Computed values

| Compound | Space group | System | Functional | Remark | Result | experiment |
|---|---|---|---|---|---|---|
| Si$_3$H$_{10}$Cl$_2$N$_2$O$_4$ | No. 2 | - | rVV10 | - | density ρ 1.687 g/cm^3; average distance from each atom to its closest neighbor 1.441 Å; a-axis lattice constant 6.546 Å; b lattice parameter 8.030 Å; unit-cell parameter c 9.709 Å; average first-shell bond length around the Si site 1.476 Å | - |
| orthorhombic AIS | - | - | r2SCAN | - | calculated energy gap 0.96 eV | band gap 1.94 eV (powder, diffuse reflectance) |
| MgSnSi$_2$O$_7$ | No. 5 | - | SevenNet-0 (machine-learned potential) | - | Hill shear modulus 63.64 GPa; Young's modulus (Voigt–Reuss–Hill average) 166.2 GPa; Hill-averaged Poisson ratio 0.306; polycrystalline longitudinal elastic wave velocity v$_l$ 7.507 km s⁻¹; shear sound speed (polycrystalline) 3.972 km s⁻¹; elastic Debye temperature θ$_D$ 583.2 K | - |
| PtS | P42/mmc | +1.5% biaxial strain in the (001) plane, other dimensions held | HSE06@PBE | - | calculated direct band gap 1.502 eV | unstrained PtS (P42/mmc): optical gap 0.8 eV (298 K) |
| SnZn4Te5 | R-3m | - | PET-OMAD-S (machine-learned potential) | - | B$_0$ 57 GPa | - |
| Pu2Pt2Ga | P4/mbm | - | r2SCAN | not the ground state | mean atomic volume 21.7 Å^3/atom | - |
| Ti4Te3SeH4I4 | R3m | on the lattice of Hf4Te3SeH4I4 | HSE06 | - | calculated energy gap 1.43 eV | - |
| C$_8$H$_{18}$As$_2$O$_4$ | No. 12 | - | HISS | - | calculated direct band gap 6.131 eV | - |